We ran HSE06 on CuAu-ordered copper indium sulfide in P-4m2, no. 115 and found that its electron band mass is 0.15 m_0. As measured, CuInS2 (I-42d) has an electron mass of 0.16 m_e.
When indium(I) chloride (InCl) in Fm-3m, no. 225 is calculated with TASK, the electron band mass is 0.34 m_0.
When Hf2SiGeO8 in P2/c, no. 13 (SL with (m, n) = (2, 2)) is calculated with PBEsol, the electron band mass is 0.58 m_0.
We ran r²SCAN+D3(BJ) on CdHgC2N4 in R-3m (1 + 1 superlattice) and found that its electron band mass is 0.64 m_0.
We ran OFR2 on calcium peroxide (CaO2) in I4/mmm, no. 139 and found that its electron band mass is 1.38 m_0.
We ran r2SCAN on YTaIr2Sb2 in Pmn21, no. 31 and found that its electron band mass is 0.71 m_0.
We ran PBEsol on LiHg2InSe2S2 in C2, no. 5 (SL with (m, n) = (1, 1)) and found that its electron band mass is 0.10 m_0.
When Tl2Ag2SeS in P4mm, no. 99 (SL with (m, n) = (1, 1)) is calculated with r2SCAN, the electron band mass is 0.18 m_0.
We ran mBJ on BeMgCdSSe2 in Pmm2, no. 25 (SL with (m, n) = (1, 1)) and found that its electron band mass is 0.28 m_0.
We ran optB88-vdW on K6OS2 in P-3m1, no. 164 and found that its electron band mass is 0.34 m_0.
When CsKCAs2 in C2/m, no. 12 (SL with (m, n) = (4, 4)) is calculated with LDA (remark: doubtful), the electron band mass is 1.29 m_0.
When cubic LaAlO3 in Pm-3m is calculated with TASK, the electron band mass is 0.59 m_0.
When delafossite CuAlO2 in R-3m is calculated with BLYP, the electron band mass is 0.67 m_0.
We ran PBEsol on RbHSO3 in P-1, no. 2 and found that its electron band mass is 1.33 m_0.
When Sr4SeSTe2 in Pmm2, no. 25 is calculated with MS1 (remark: doubtful), the electron band mass is 0.39 m_0.
When LuScH2Br4 in P-6m2, no. 187 (SL with (m, n) = (1, 1)) is calculated with r²SCAN+D3(BJ) (remark: doubtful), the electron band mass is 3.24 m_0.
When HfAuGa in F-43m, no. 216 is calculated with HLE16, the electron band mass is 0.37 m_0.
We ran r2SCAN on Sn2Ge2SeSTe2 in Pm, no. 6 (SL with (m, n) = (1, 1)) (remark: doubtful) and found that its electron band mass is 0.28 m_0.
When AlSiP in P3m1 is calculated with PBEsol, the electron band mass is 0.33 m_0.
We ran r2SCAN on ScAlN2 in Pmc21, no. 26 (remark: doubtful: it relaxed to a cell whose proportions differ from the given one's by over 8%) and found that its electron band mass is 2.54 m_0.
When K2ScInO4 in P-3m1 (1 + 1 superlattice) is calculated with LDA (VWN), the electron band mass is 0.44 m_0.
We ran GLLB-SC on SiGeS4 in P21, no. 4 and found that its electron band mass is 1.22 m_0.
When CuAgAl2O4 in R-3m, no. 166 (SL with (m, n) = (2, 2)) is calculated with BLYP, the electron band mass is 1.12 m_0.
We ran r2SCAN on Sr4BiSbBr2 in P21/m, no. 11 (SL with (m, n) = (2, 2)) and found that its electron band mass is 0.25 m_0.
When RbCuC2 in P42/mmc, no. 131 is calculated with HSE06, the electron band mass is 0.48 m_0.
When SrY2Se2S2 in P2/m, no. 10 (SL with (m, n) = (1, 1)) is calculated with PBEsol (remark: doubtful), the electron band mass is 0.41 m_0.
We ran LDA on YLuAg2Te4 in P-3m1, no. 164 (SL with (m, n) = (1, 1)) and found that its electron band mass is 0.51 m_0.
We ran HSE06 on B2AsP in Pmc21, no. 26 and found that its electron band mass is 0.29 m_0.
When Rh2BiSbS2 in P21, no. 4 (SL with (m, n) = (4, 4)) is calculated with vdW-DF2 (remark: doubtful), the electron band mass is 1.77 m_0.
We ran r2SCAN on wolframite-type gallium niobate and found that its electron band mass is 1.08 m_0.
We ran mTASK on Al2SeSBrCl in Pm, no. 6 (SL with (m, n) = (1, 1)) (remark: doubtful) and found that its electron band mass is 0.47 m_0.
When CuAgP2N4 in I-4, no. 82 (SL with (m, n) = (1, 1)) is calculated with HSE06, the electron band mass is 0.47 m_0.